DFT results

- V3Nb3Pt2 (space group Pmm2), on the lattice of Ta3Nb3Pt2: r2SCAN+D3(BJ)-ATM DOS within ~0.2 eV of EF 0.863 states/eV per atom, spin polarization near EF 38.63 %, maximum atom-resolved spin moment 1.583 Bohr magnetons
- Ga₅P₄Sb (space group R3m): vdW-DF-C09 (remark: doubtful: it includes the strain energy of another functional's geometry) E_form -0.3 eV/atom
- In₂SeS (space group P2/m): r2SCAN+rVV10 (remark: doubtful: it includes the strain energy of another functional's geometry) energy relative to the composition-weighted average of InS and InSe in their R3̄m forms 2.883 meV/atom
- MoNb₂Ru₃ (space group P4/mmm): DFT (PBEsol) calculated electronic band gap 0.0 eV
- Ca₂CdZnTe₂Se₂ (space group Pmm2): r2SCAN+SOC (remark: doubtful) reciprocal of the direction-averaged inverse hole effective mass 1.241 m₀
- Cu₃AsTe₂Se₂ (space group C2), uniaxially strained by +3% along [001]: r2SCAN+SOC DOS within ~0.2 eV of EF 0.291 states/eV per atom
- LuTiSi (space group P4/nmm), on the lattice of LuTiGe: DFT (r2SCAN) resistivity ρ at 300 K 45 μΩ cm
- AgSc₂AsSe₂ (space group I4̄m2): vdW-DF3-opt2 mean atomic volume 27 Å^3/atom
- SrRh₃Ga₂ (space group P6/mmm): DFT (PBEsol) (remark: doubtful) DOS within ~0.2 eV of EF 0.545 states/eV per atom
- rubidium tantalate (space group R3̄): DFT (r2SCAN) mean atomic volume 16 Å^3/atom [measured: RbTaO3 (C2/m): volume = 16.53 Å³/atom (diffraction)]
- Sc₂GaAlN₄ (space group P4/mmm): DFT (PBEsol) elastic Debye temperature θD 863.9 K
- SrMg₂Sb₂ (space group I4/mmm), at the lattice parameters of SrMg₂Bi₂: hybrid DFT (HSE06) calculated minimum direct energy gap 1.414 eV, median optical transition energy 3.678 eV
- Ir₄Sb₄TeSe₃ (space group R3): DFT (PBEsol) C13 94.23 GPa, C33 233.3 GPa, C44 95.71 GPa, isotropic Poisson ratio (VRH) 0.256, polycrystalline P-wave velocity 4.845 km/s, shear sound speed (polycrystalline) 2.776 km/s
- Fe₂SiGe (space group P4/mmm): DFT (r2SCAN) (remark: without LO-TO splitting) maximum zone-center phonon frequency (no LO-TO splitting) 352 1/cm
- PbCd2S3 (space group Imm2): hybrid DFT (HSE06) calculated electronic band gap 2.5 eV
- CuSnSbTe (space group R3m): PET-MAD-S 1.6 (machine-learned potential) bulk elastic modulus 47 GPa